MACE-MPA-0 (machine-learned potential) gives HfGa2-type Al2Ti an energy of formation of -0.43 eV/atom.
HSE06 gives a Heusler AlNi2Hf(110) slab (d_slab = 6.4 Å) a theoretical band gap of 0.00 eV. Experimentally, bulk AlNi2Hf (Fm-3m) has a band gap of 0 eV (a metal, no gap).
r2SCAN gives the (010) surface of MgPdGa [Pnma] (6.3 Å film) a mean distance to the nearest neighbour of 2.585 Å, a distance between the film's outermost nuclei of 4.257 Å and a shortest distance between two atoms of 2.515 Å.
GAM gives the neutral oxygen vacancy (V_O) (site 4 of 8) in LiNb3O8 (lithium triniobate) [P1, No. 1] (36-atom simulation cell) a net spin moment of the cell of 2 μB and a largest spin moment on one atom of 0.512 μB.
HSE06 predicts that lead incorporated on the germanium sublattice (Pb_Ge) in Tl2CoGeO6 [R3, No. 146] (1 of 4 replaced) has a net spin moment of the cell of 12 μB and a largest spin moment on one atom of 2.725 μB.
LDA gives RhLa3O7 [Cmcm, No. 63] a density of states within about 0.4 eV of the Fermi level of 0.463 states/eV per atom, a spin polarisation near the Fermi level of -34.09 % and a largest spin moment on one atom of 0.953 μB.
r2SCAN predicts that a neutral Mg vacancy in MgY3Ag4 [P4/mmm] (32-atom cell) has a density of states within about 0.4 eV of the Fermi level of 0.697 states/eV per atom.
PBEsol predicts that a Sc3P2(010) slab [Pnma, No. 62] (d_slab = 5.6 Å) has a surface energy of 1.80 J/m2.